DFT results

With a Pourbaix diagram (r2SCAN, with tabulated energies of ions and oxides), we obtain for tetragonal Al3ZnPd4 (I4/mmm) (pH: 7) a ΔG_pbx (pH 7, 0.6 V) of 1.87 eV/atom, a fraction of non-O, non-H atoms dissolved or released as gas at pH 7 and 0.6 V of 0.00 % and a volume of O-bearing solid corrosion products normalized to the volume of material consumed (pH 7, 0.6 V) of 1.0.